Computed values

According to Stillinger-Weber (force field), Hg2Zn3Se4Te in R3m (ε_biax = -1% in the (0001) plane) has an energy relative to the unstrained cell of 2.050 meV/atom and a mean in-plane stress, positive in tension of -1.280 GPa.

At the r2SCAN meta-GGA level, TaW2Ti in C2/m shows a mean distance from the Ti site to its 8 nearest neighbours of 2.773 Å.

At the r2SCAN meta-GGA level, Zr2InN MAX phase (ε_biax = -1.5% in the (0001) plane) shows a lattice constant a of 3.242 Å, a lattice constant c of 15.08 Å, a density of 7.530 g/cm³, a mean distance to the nearest neighbour of 2.477 Å, a shortest distance from N to its first shell of neighbours of 2.262 Å and a longest distance from N to its first shell of neighbours of 2.262 Å. In experiments on unstrained Zr2InN (MAX phase, P63/mmc), a = 3.27, c = 14.83 Å. In experiments on unstrained Zr2InN (P63/mmc), the density is 7.53 g/cm³ (theoretical density from lattice parameters).

At the r2SCAN-L level, silver bismuthate in C2/m shows a volume of 15 Å³/atom. Experimentally, AgBiO3 (R-3) has a volume of 14.81 Å³/atom (diffraction).

At the r2SCAN+rVV10 level, Hg6S3Se2Te in P3m1 shows a volume of 28 Å³/atom.

According to rVV10, PtSnTe3S in P3m1 (+0.5% uniaxial strain along [11-20]) has a lowest optical phonon at the zone centre (negative if imaginary) of 31.80 cm⁻¹.

According to DFT (PBEsol), In3AlP3Sb in R3m (strained +2.25% in shear between [0001] and [11-20]) has an energy relative to the unstrained cell of 1.021 meV/atom and a shear stress of 0.561 GPa.

According to r2SCAN meta-GGA, L12 Au3Ni has a formation energy of 0.1 eV/atom.

According to DFT-LDA, SrPdF6 in Fm-3m has a static dielectric constant of 4.

At the BEEF-vdW level, manganese(II) tungstate in P-1 (lattice parameters set to CuWO4 values) shows a net magnetic moment of 0.8 μB/atom.

At the HSE06 hybrid DFT level, Ta2NbWRu2 in Cmmm (15 GPa) shows a calculated band gap of 0.0 eV.

According to DFT-LDA, Sr2CoCu in R3m has a formation energy of 0.1 eV/atom.

At the PET-OMAD-S (machine-learned potential) level, ZrTiPd2Si4 in P4mm shows a shear modulus (Hill average) of 77.95 GPa, a Young's modulus (Hill average) of 195.8 GPa, an elastic constant C11 of 222.2 GPa, an elastic constant C12 of 131.0 GPa, an elastic constant C13 of 81.27 GPa and an elastic constant C33 of 190.2 GPa.

At the WC level, Sc2SnTe4 in Cmmm shows a volume of 29 Å³/atom.

According to DFT (PBEsol), V2MoCr in F-43m has a lowest optical phonon at the zone centre (negative if imaginary) of 251.5 cm⁻¹.

At the BEEF-vdW level, Ba2LuPO6 in Fm-3m shows a volume of 13 Å³/atom.

At the PBEsol+DMFT level, MoAu5 in C2/m shows a calculated band gap of 0.0 eV.

According to HSE06 hybrid DFT, Sr4SeS3 in Cmmm has a highest zone-centre vibration of the computed cell of 236.5 cm⁻¹.

According to MACE-MPA-0 (machine-learned potential), Ta3NbAl4 in Pm (remark: without LO-TO splitting) has a highest zone-center phonon frequency of 281 cm-1.

According to r2SCAN+SOC, KLi2AsBr6 in R-3 has a mean electron effective mass of 1.32 m_e.

According to r2SCAN meta-GGA, MgSn2As2 in C2/m has a density of states within about 0.4 eV of the Fermi level of 0.247 states/eV per atom.

According to HSE06 hybrid DFT, Ga2Al2PSb3 in Cm has a volume of 27 Å³/atom.

According to PET-OMAD-S (machine-learned potential), Ti4Pt4Sn3Si in Amm2 has a lowest optical phonon at the zone centre (negative if imaginary) of 73.04 cm⁻¹, a mean lattice thermal conductivity at 300 K of 10.73 W/(m K) and a mean lattice thermal conductivity at 300 K with a single isotope of each element of 10.87 W/(m K).

According to HLE16, Al3AsSb2 in I-4m2 has a mean electron effective mass of 0.11 m_e.